With WC, we obtain for NbW$_3$ (Fm$\bar{3}$m, no. 225) an electronic DOS in a window of about ±0.4 eV centered on the Fermi energy of 0.413 states/eV per atom.
With revPBE, we obtain for a (10$\bar{1}$0)-oriented film of Ru (approx. thickness 7 Å, Ni instead of the outermost Ru) an electronic DOS in a window of about ±0.2 eV centered on the Fermi energy of 1.382 states/eV per atom.
Calculations on a neutral vacancy on the Mo sublattice (VMo) (site 1 of 2) in MoN (P6$_3$/mmc, no. 194) (supercell of 32 atoms) with GGA-PBEsol (remark: doubtful: the average over energy may be far from the value at the Fermi level itself, and can even change the other way) yield an electronic DOS in a window of about ±0.4 eV centered on the Fermi energy of 0.385 states/eV per atom.
With revPBE+D3(BJ), we obtain for GaInAsSb (Pmm2, no. 25) a computed gap between the highest occupied and lowest unoccupied levels of 0.000 eV.
Calculations on Cd3SSe2 (Imm2) with GGA-PBEsol yield an a of 4.245 Å, a unit cell dimension b of 12.74 Å, a lattice constant c of 5.998 Å, a ρ$_{calc}$ of 5.397 g/cm³, a mean NN distance of 2.564 Å and a minimum distance between any two atoms of 2.527 Å.
Calculations on a (100) slab of ordered W$_{0.5}$Mo$_{0.5}$N (Pnnm, no. 58) (4.9 Å thick) with GGA-PBE yield a computed band gap E$_g$ of 0.0 eV.
Calculations on Cr$_5$Te$_5$S$_3$ (Cm, no. 8) with HSE yield a maximum local spin moment of 2.971 Bohr magnetons.
Calculations on C substituting for N (site 1 of 6) in In5AlN6 (P3m1) (1 in 18) with SevenNet-l3i5 (machine-learned potential) yield an energy of substitution of 2.3 eV.
With SevenNet-l3i5 (machine-learned potential), we obtain for 2H-MoTe$_2$ (P6$_3$/mmc, no. 194) (remark: doubtful: it includes the strain energy of another functional's geometry) a ΔE$_f$ of -0.3 eV atom⁻¹. Experimentally, MoTe2 (P21/m) has a formation enthalpy of -84 kJ/mol, or -0.2902 eV/atom (powder, 298.15 K, quoted from O'Hare and Hope).
Calculations on V$_3$MoO$_6$ (R3, no. 146) with r²SCAN (remark: doubtful) yield a ΔE$_f$ of -2.5 eV atom⁻¹.
Calculations on O substituting for N (ON) (next to 3 Al and 1 Ga) in Ga$_5$AlN$_3$P$_3$ (P3m1, no. 156) (1 out of 9) with MACE-MPA-0 (machine-learned potential) yield an energy of substitution of -2.3 eV.
Calculations on a (001) slab of scheelite LaNbO$_4$ (8.6 Å thick) with HSE06@PBE yield a conduction band minimum below the vacuum level of 2.0 eV.
With DFT-LDA, we obtain for a free-standing 2D crystal of PtS$_2$ (P$\bar{3}$m1, no. 164) (3 monolayers) a directional harmonic mean hole mass ⟨1/m$_h$*⟩⁻¹ of 0.648 m0.
Calculations on a (100)-oriented film of ordered Hf$_{0.5}$Ti$_{0.5}$O$_2$ (with a thickness of about 8 Å) with HSE yield a computed minimum direct band gap of 4.956 eV.
With PBE+D3(BJ), we obtain for MgSbSe3 (R-3) an a of 6.646 Å, a lattice constant c of 20.23 Å, a ρ$_{calc}$ of 4.931 g/cm³, a mean NN distance of 2.561 Å and an average spacing between neighboring layers of 6.742 Å.
Calculations on monoclinic ZrO$_2$ with GGA-PBEsol yield a computed largest gap near E$_F$ of 3.556 eV and a computed gap between the highest occupied and lowest unoccupied levels of 3.556 eV. When it is measured, the band gap is 5.5 eV.
With GGA-PBE, we obtain for Zn$_4$SnSiGe$_2$N$_8$ (P1, no. 1) a V/N of 12 Å³/atom.
With GGA-PBEsol, we obtain for Zn substituting for As (ZnAs) in RhNiAs (P4/nmm, no. 129) (with 12.5% zinc) an a of 3.539 Å, a lattice constant c of 6.160 Å, an average bond length at the dopant site (9 nearest neighbors) of 2.510 Å and a per-atom volume change ΔV/V$_0$ of -0.289 %.
With rev-vdW-DF2, we obtain for a sheet of 2H-SnS2 (P-3m1) (2 layers) an ionization energy of 6.9 eV. In experiments on SnS2 (P-3m1), the ionisation energy is 6.44 eV (single crystal, 300 K, slight surface contamination, possible band bending, XPS).
With GGA-PBEsol, we obtain for the (11-20) surface of Li4AuCuSb2 (R3m) (4.5 Å film) an ionization energy of 3.1 eV.
Calculations on a (11$\bar{2}$0) slab of Ga$_2$AlP$_2$As (P3m1, no. 156) (5.9 Å thick) with GGA-PBE yield an ionization energy of 5.4 eV.
Calculations on a (11$\bar{2}$0) slab of MoP (P$\bar{6}$m2, no. 187) (11.2 Å thick) with WC (remark: doubtful: it includes the strain energy of another functional's geometry) yield a specific surface energy of 2.7 J/m2.
With DFT-LDA, we obtain for ordered Ba$_{0.5}$Ca$_{0.5}$Al$_4$ (Cmmm, no. 65) an electronic DOS in a window of about ±0.4 eV centered on the Fermi energy of 0.303 states/eV per atom.
Calculations on CsYCdN$_2$ (P222, no. 16) with MACE-MPA-0 (machine-learned potential) yield an ω$_{max}$(Γ) of the simulation cell of 525.7 cm-1.
With DFT-LDA, we obtain for a neutral vacancy on the P sublattice (VP) (site 1 of 2) in ordered AlP$_{0.5}$As$_{0.5}$ (P$\bar{4}$m2, no. 115) (supercell of 24 atoms) (remark: doubtful) a total spin magnetic moment of the cell of 0.333 Bohr magnetons and a maximum local spin moment of 0.025 Bohr magnetons.
With GGA-PBE, we obtain for a (110) slab of MnRhP$_4$ (P2/m, no. 10) (7.3 Å thick) (remark: doubtful) a workfunction of 5.0 eV.
Calculations on ordered Hf$_{0.25}$Zr$_{0.75}$C (Cmmm, no. 65) (at a (110) biaxial strain of -2.4%) with GGA-PBE yield an electronic DOS in a window of about ±0.4 eV centered on the Fermi energy of 0.148 states/eV per atom.
With r²SCAN, we obtain for a (111)-oriented film of Sc (approx. thickness 8 Å, Zr instead of the outermost Sc) a computed band gap E$_g$ of 0.0 eV.
With PBE+D3(BJ), we obtain for a (11$\bar{2}$0) slab of Ga$_3$As$_2$Sb (P3m1, no. 156) (8.3 Å thick) (remark: doubtful: it includes the strain energy of another functional's geometry) a specific surface energy of 0.7 J/m2.
Calculations on the (001) surface of rock-salt ZrC (Fm-3m) (4.7 Å film) with DFT-LDA yield a workfunction of 3.5 eV. When ZrC (Fm-3m) is measured, the work function is 3.8 eV.
With r²SCAN, we obtain for the (110) surface of Cs2SiF6 (Fm-3m) (6.3 Å film) a conduction band minimum below the vacuum level of 0.7 eV.
Calculations on a (100) slab of TiSiO$_4$ (Cmmm, no. 65) (9.4 Å thick) with SevenNet-l3i5 (machine-learned potential) yield a specific surface energy of 0.7 J/m2.